First-principles data

Crystal & Symmetry & System & Functional & Remark & Result & experimental value \\
\hline
PbGeCO6 & P2 & - & DFT (PBE) & - & shortest distance from C to its first shell of neighbours 1.394 Å; longest distance from C to its first shell of neighbours 1.402 Å & - \\
HfSiC2 & P6_3mc & - & SevenNet-0 (machine-learned potential) & without LO-TO splitting & highest zone-center phonon 795 cm⁻¹ & - \\
fct FePt & - & - & DFT (PBE) & - & volume 14.0 Å³ per atom & volume 13.70 Å³/atom (diffraction) \\
Al4Se3S & P3m1 & -0.5% isotropic strain within the (0001) plane & PBEsol+D3 & - & energy relative to the unstrained cell 0.439 meV/atom; mean in-plane stress, positive in tension -0.610 GPa & - \\
Pb2ZrNbO6 & P4/mmm & +3% uniaxial strain along [001] & TPSS & - & theoretical band gap 0.00 eV & - \\
Fe5Co3Ni2 & Cmmm & +2% biaxial (001) strain at constant perpendicular cell length & DFT (PBEsol) & - & magnetic moment 1.89 μB per atom & - \\
ZrTiN2 & C2/m & - & DFT (r2SCAN) & - & density of states within about 0.4 eV of the Fermi level 0.392 states/eV per atom & - \\
WVSe2Te2 & - & atomically thin sheet, ε_xx = +6%, other strain components zero, x ∥ shortest lattice vector & DFT (PBEsol) & doubtful & longest distance from W to its first shell of neighbours 2.843 Å & - \\
PdNi3Si4 & Pm & - & DFT (PBE) & - & shortest distance from Ni to its first shell of neighbours 2.259 Å; longest distance from Ni to its first shell of neighbours 2.786 Å & - \\
MnPtNi2 & Pmm2 & -2.4% biaxial (010) strain at constant perpendicular cell length & DFT (PBE) & - & density of states within about 0.2 eV of the Fermi level 0.911 states/eV per atom; spin polarisation near the Fermi level 7.87 %; largest spin moment on one atom 3.298 μB; energy relative to the unstrained cell 20.02 meV/atom; mean in-plane stress, positive in tension -11.17 GPa & - \\
antifluorite Li2S & Fm-3m & - & r²SCAN+D3(BJ) & - & bulk modulus 44 GPa & bulk modulus 41 GPa \\
Ta2O5 & Pmm2 & -0.5% uniaxial strain along [100] & MACE-MPA-0 (machine-learned potential) & doubtful & volume 12.7 Å³ per atom & unstrained Ta2O5 (Pmmm): volume 12.73 Å³/atom (diffraction) \\
Fe2Ni & C2/m & -0.5% isotropic strain within the (001) plane & DFT (PBEsol) & - & magnetic moment 1.77 μB per atom & - \\
PbF2 & P41212 & - & DFT (PBEsol) & - & electron effective mass 0.74 electron masses & - \\
Ge3Si3N8 & R3 & -1.2% biaxial strain in the (0001) plane & DFT (PBEsol) & - & lattice constant a 9.296 Å; lattice constant c 5.814 Å; density 4.742 g/cm³; mean distance to the nearest neighbour 1.761 Å; shortest distance from N to its first shell of neighbours 1.731 Å; longest distance from N to its first shell of neighbours 1.859 Å & - \\
HfWO5 & I4mm & - & MACE-MPA-0 (machine-learned potential) & - & volume 20.0 Å³ per atom & - \\